DFT results

Experimentally, YB2 (P6/mmm) has a volume of 12.12 Å³/atom (diffraction).
Task: estimate the GGA-PBEsol result for AlB2-type yttrium diboride (P6/mmm).
Answer: volume per atom 11.8 Å3/atom

Task: estimate the GFN1-xTB (tight binding) result for Cu4IBr3 (P-43m).
Answer: volume per atom 25.8 Å3/atom